First-principles data

With vdW-DF3-opt2, we obtain for BSe [Fmm2] (remark: doubtful: it includes the strain energy of another functional's geometry) an energy of formation of -0.2 eV per atom.

Calculations on rhombohedral GaMo2C [R3m, rhombohedral] with HSE03 yield a density of states within about 0.2 eV of the Fermi level of 0.406 states/eV per atom and a mean Fermi velocity of 5.446 10⁵ m/s.

Calculations on TiNi4Al5 [P4/mmm] with PET-OMat-S (machine-learned potential) yield an elastic constant C44 of 119.7 GPa, a Poisson's ratio (Hill average) of 0.279, a longitudinal speed of sound in a polycrystal of 6.728 km/s, a transverse speed of sound in a polycrystal of 3.727 km/s and an elastic Debye temperature of 527.9 K.

Calculations on rhombohedral magnesium sulfide [R3m, rhombohedral] with vdW-DF-cx yield a volume of 23 Å³ per atom. Experiment gives MgS (Fm-3m) a volume of 17.61 Å³/atom (diffraction).

With SevenNet-l3i5+D3(BJ) (machine-learned potential), we obtain for monoclinic HfBaAs2O8 [C2/m, monoclinic] a bulk modulus of 51 GPa.

Calculations on Sn5Pb3O12 [P1] with r2SCAN+rVV10 yield an energy of formation of -1.4 eV per atom.

Calculations on rhombohedral barium cyanamide [R-3m, rhombohedral] with hybrid DFT (HSE06) yield a lattice constant a of 4.297 Å, a lattice constant c of 15.32 Å, a density of 3.606 g/cm³, a mean distance to the nearest neighbour of 1.625 Å, a shortest distance from C to its first shell of neighbours of 1.230 Å and a longest distance from C to its first shell of neighbours of 1.230 Å. As measured, BaCN2 (orthorhombic, Pn21a or Pnma) has a density of 3.11 g/cm³ (single crystal, X-ray density, X-ray diffraction).

Calculations on orthorhombic InB3Sb2As2 [Amm2, orthorhombic] (under biaxial strain of -4.5% in the (001) plane) with hybrid DFT (HSE06) yield a lowest optical phonon at the zone centre (negative if imaginary) of 26.82 cm⁻¹.